First-principles data

| Crystal | Space group | System | Theory | Remark | Result | lab value |
|---|---|---|---|---|---|---|
| AgHF2 | R-3m, no. 166 | neutral F vacancy (V(F)), relative to the pure elements, supercell of 52 atoms | PBEsol | doubtful: it includes the strain energy of another functional's geometry | ΔEf 4.6 eV | - |
| Ba4ICl7 | Pm, no. 6 | neutral Cl vacancy (V(Cl)) (site 6 of 7), relative to the pure elements, supercell of 24 atoms | LDA | - | ΔEf 4.6 eV | - |
| (010) oP10-FeB4 surface | - | d_slab = 7.9 Å | PBEsol | - | net magnetization 0.1 μB per atom | - |
| K4Cl3Br | R-3m, no. 166 | Sr replacing K (Sr(K)) (next to 6 Cl), +1% equibiaxial strain in (0001) ∥ cubic {111}, replacing 1 in every 16 | PET-MAD-S 1.6 (machine-learned potential) | - | substitutional energy -0.5 eV | - |
| AlBN2 | Pmc21 | - | HSE06 | - | theoretical band-gap energy 5.5 eV | - |
| TaMoSe4 | Cm, no. 8 | sheet, 1L nanosheet | PBE+D3(BJ) | - | density of states within about 0.2 eV of the Fermi energy 0.609 states/eV per atom | - |
| MgO | Fm-3m | - | rev-vdW-DF2 | - | cell volume per atom 10 A^3/atom | volume 9.34 Å³/atom (296 K, diffraction) |
| CsCl-type CsI | Pm-3m, no. 221 | neutral Cs self-interstitial (Cs(i)), 32-atom supercell, Cs-rich conditions | PW91 | doubtful: it includes the strain energy of another functional's geometry | ΔEf 2.3 eV | - |
| beta-LiAsSe2 | - | - | PBEsol | - | ΔHf -0.6 eV/atom | - |
| corundum-type In2O3 | R-3c | Ge substituting for In, 1 in 12 | PBE+D3(BJ) | doubtful: it includes the strain energy of another functional's geometry | substitutional energy 0.8 eV | - |
| CsRbSnI6 | F-43m, no. 216 | - | LDA | - | ΔHf -1.5 eV/atom | - |
| As3SbSe3Te3 | - | sheet | revPBE | doubtful: it includes the strain energy of another functional's geometry | ΔHf 0.0 eV/atom | - |